Sn3STe2 [Cm] by DFT-r2SCAN => average volume per atom 30.5 Å^3/atom
rhombohedral Zr2Mo2C3 [R-3m] by r2SCAN+rVV10 => average volume per atom 12.7 Å^3/atom
trigonal RbIrTe2 [P-3m1] by MS2 => average volume per atom 29.1 Å^3/atom
MnP-type nickel germanide by r2SCAN+rVV10 => average volume per atom 13.1 Å^3/atom; vs observed: volume = 13.40 Å³/atom (diffraction)